Experiment gives unstrained AgCl (Fm-3m) a smallest direct gap of 5.1 eV (roughly, at an unstated temperature, from the absorption edge). HSE06@PBE gives zincblende silver(I) chloride (uniaxial strain ∥ [110]: +1%) a calculated smallest direct gap of 2.722 eV.

DFT-PBE predicts that Cs3Rb3O2Br2 (No. 69) (+1.5% equibiaxial strain in (001)) has an E(ε) − E(0) of 1.710 meV/atom and an average in-plane stress (tensile positive) of 0.507 GPa.

DFT-PBE predicts that InAl2Sb3 (No. 156) (under uniaxial strain of +1.5% in the [1-100] direction, other dimensions fixed) has a mean distance to the closest neighbouring atom of 2.729 angstrom, a minimum first-shell coordination distance d_min of Al of 2.694 angstrom and a longest center-to-vertex distance in the Al coordination polyhedron of 2.761 angstrom.

DFT-PBE gives OsPAs (No. 31) (pressurized to 8 GPa) a calculated VBM–CBM gap of 0.76 eV.

DFT (r2SCAN) gives AlBNAs (No. 160) (at the lattice parameters of AlBNP) a density of states within about 0.2 eV of the Fermi energy of 0.229 states/eV per atom.

In the lab, unstrained KBe2BO3F2 (R32) shows an optical gap of 8.43 eV (UV absorption edge). HSE06@PBE gives KBe2BO3F2 (No. 155) (under uniaxial strain of +1.6% in the [11-20] direction, other dimensions fixed) a calculated smallest direct gap of 7.982 eV.

PBEsol+D3(BJ) predicts that anatase (titania) (+1% equibiaxial strain in (001)) has an E(ε) − E(0) of 2.082 meV/atom and an average in-plane stress (tensile positive) of 3.048 GPa.

DFT (LDA) predicts that InAlO3 (No. 161) has an average electron effective mass of 0.29 m0.